Computed values

With DFT-r2SCAN, we obtain for SnGe6Si [P3m1, #156] (pressurized to 0.5 GPa) a minimum optical phonon frequency ω_min at the Γ point (imaginary modes negative) of 45.42 1/cm.
Calculations on Ca2N2S [C2/c, #15] (uniaxial strain ∥ [010]: -0.8%) with DFT (LDA) yield a mean density of states in a window of roughly ±0.2 eV centred on EF of 0.493 states/eV per atom.
With DFT-PBEsol, we obtain for In2Sr2O5 [P4/mmm, #123] (remark: without LO-TO splitting) a highest phonon wavenumber at q = 0 (without LO–TO splitting) of 716 1/cm.
Calculations on LiTaIrGa [F-43m] with DFT (LDA) yield an average volume per atom of 13.8 Å^3/atom.
Calculations on Ga7PAs6 [R3m, #160] with DFT-PBEsol yield a formation enthalpy of -0.32 eV/atom.
With vdW-DF3-opt1, we obtain for Sn2PbSi5 [P-42m] (-2.25% uniaxial strain along [001], other dimensions held) a calculated E_gap of 0.00 eV.
Calculations on AlHfTi6 [P-6m2, #187] (biaxial ε∥ = +0.5%, (0001) plane) with DFT-HSE06 yield an average volume per atom of 17.8 Å^3/atom.
Calculations on Al4AuPt5Ca2 [Cmmm, #65] with DFT-r2SCAN (remark: doubtful) yield a mean density of states in a window of roughly ±0.4 eV centred on EF of 0.280 states/eV per atom.
Calculations on Pt2W3Mo3 [R32, #155] with WC (remark: doubtful) yield a mean density of states in a window of roughly ±0.2 eV centred on EF of 0.986 states/eV per atom.
With DFT-HSE06, we obtain for Ba2BiNbO6 [R-3] a calculated lowest direct band-gap energy E_dir of 3.201 eV. Measurements on Ba2BiNbO6 (double perovskite, R-3) find a smallest direct gap of 3.24 eV (film, UV-vis transmission and reflection).
With r²SCAN+D3(BJ)-ATM, we obtain for TaNa7O6 [R3, #146] an εs of 10.7.
With DFT-r2SCAN, we obtain for SrBaKRbCl6 [R3, #146] (remark: without LO-TO splitting) a highest phonon wavenumber at q = 0 (without LO–TO splitting) of 222 1/cm.
With DFT-HSE06, we obtain for La6MoO12 [R-3] (+1.5% biaxial strain in the (10-10) plane) a calculated lowest direct band-gap energy E_dir of 3.774 eV.
Calculations on zincblende GaSb [F-43m, #216] with PET-OMAD-S (machine-learned potential) yield an empirical-model Hv of 3.973 GPa, a polycrystalline longitudinal sound velocity of 3.861 km/s, a S-wave velocity of the polycrystalline material of 2.172 km/s and a Debye temperature ΘD from the average sound velocity of 235.5 K. As measured, it has a Knoop hardness of 4.48 GPa (sphalerite, varies by 0.27 GPa with indenter orientation), a longitudinal speed of sound of 4.3 km/s, a transverse speed of sound of 2.52 km/s and a Debye temperature of 266 K (zincblende, 300 K).
With HISS+SOC, we obtain for ZnBe3SeTe3 [Pm, #6] (biaxial ε∥ = +2%, (100) plane) (remark: without LO-TO splitting) a highest phonon wavenumber at q = 0 (without LO–TO splitting) of 522 1/cm.
With MACE-MPA-0 (machine-learned potential), we obtain for AgCu2Ru [P3m1, #156] a formation enthalpy of 0.27 eV/atom.
With optB88-vdW, we obtain for Hf2Ti2CN3 [P4mm] a formation enthalpy of -1.90 eV/atom.
Calculations on tetragonal KN3 (uniaxial strain ∥ [100]: -3%) with DFT-r2SCAN yield an εs of 5.1. When unstrained KN3 (I4/mcm) is measured, the static permittivity is 6.9.
Calculations on Al2In4P3Sb3 [P3m1, #156] (uniaxial strain ∥ [11-20]: -0.8%) with mBEEF yield an average volume per atom of 28.3 Å^3/atom.
With DFT-r2SCAN, we obtain for Zn3CdS3Te [P3m1, #156] (uniaxial strain ∥ [1-100]: -0.75%) a calculated lowest direct band-gap energy E_dir of 0.620 eV.
With HSEsol, we obtain for Ga3NSb2 [I-4m2, #119] a calculated E_gap of 0.00 eV.
With DFT-HSE06, we obtain for Ga2Sc2La [I4/mmm, #139] a B0 of 66 GPa.
Calculations on Pb2Ge3Si3 [Amm2, #38] with DFT-PBEsol yield a B0 of 58 GPa.
Calculations on ZnCu3O4 [P-43m, #215] with DFT-PBEsol yield a formation enthalpy of -0.66 eV/atom.
Calculations on Ga6P2AsSb3 [P3m1, #156] (under uniaxial strain of +3.6% in the [0001] direction, other dimensions fixed) with DFT-PBEsol (remark: without LO-TO splitting) yield a highest phonon wavenumber at q = 0 (without LO–TO splitting) of 327 1/cm.
Calculations on SnMg3Te4 [I-42m, #121] with DFT-PBEsol (remark: doubtful) yield an electron band mass of 0.53 mₑ.
Calculations on BaZnO2 [Cmcm] (+2% biaxial strain in the (010) plane) with PET-OMAD-S (machine-learned potential) yield an average volume per atom of 15.6 Å^3/atom. Measurements on unstrained BaZnO2 (P3121) find a volume of 16.84 Å³/atom (diffraction).
Calculations on Sn4AgAu [P2/m, #10] with DFT-r2SCAN (remark: without LO-TO splitting) yield a highest phonon wavenumber at q = 0 (without LO–TO splitting) of 136 1/cm.
With DFT-r2SCAN, we obtain for AlNiGe [F-43m, #216] (pressurized to 4 GPa) an average volume per atom of 14.2 Å^3/atom.
With DFT-r2SCAN, we obtain for CdMn2SnO6 [R3] an orientationally averaged effective hole mass (harmonic average) of 0.744 mₑ and a maximum local spin moment of 4.127 μ_B.
Calculations on Al2Ga2Sr2TeS7 [Cm, #8] (uniaxial strain ∥ [100]: +1.2%) with r²SCAN0 yield a calculated lowest direct band-gap energy E_dir of 4.709 eV.
With DFT-PBEsol, we obtain for SnHfO3 [R3c] (on the lattice of ZnHfO3) a highest Γ-point phonon frequency of the simulation cell of 973.5 1/cm.